{"formula": "Na3As-type sodium antimonide", "xc": "r²SCANh", "formation energy [eV/atom]": -0.59, "experiment": "formation enthalpy = -219.5 kJ/mol (298 K)"}
{"formula": "B3Cd4LuO10", "sg": "Cm", "xc": "PBEsol", "formation energy [eV/atom]": -2.05}
{"formula": "Rh2Si", "sg": "Pnma", "case": "using the r²SCAN-relaxed structure", "xc": "RPA", "formation energy [eV/atom]": -0.67}
{"formula": "europium phosphate", "sg": "P21/c", "xc": "r2SCAN", "formation energy [eV/atom]": -2.98, "experiment": "formation enthalpy = -1870 kJ/mol (powder, 298 K, oxide melt solution calorimetry)"}
{"formula": "nickel tantalate", "sg": "P42/mnm", "xc": "PBE", "formation energy [eV/atom]": -2.36}
{"formula": "aluminum nitride", "xc": "RPBE", "formation energy [eV/atom]": -1.22, "experiment": "formation enthalpy = -318 kJ/mol (298 K, Kubaschewski thermochemical tables)"}
{"formula": "Ba2ClCsS4Sn", "sg": "P21/c", "xc": "revPBE+D3", "formation energy [eV/atom]": -1.67}
{"formula": "Heusler Co2MnSi", "sg": "Fm-3m", "xc": "revPBE", "formation energy [eV/atom]": -0.43, "experiment": "formation enthalpy = -169 kJ/mol, or -0.439 eV per atom (at 298 K, by direct synthesis calorimetry)"}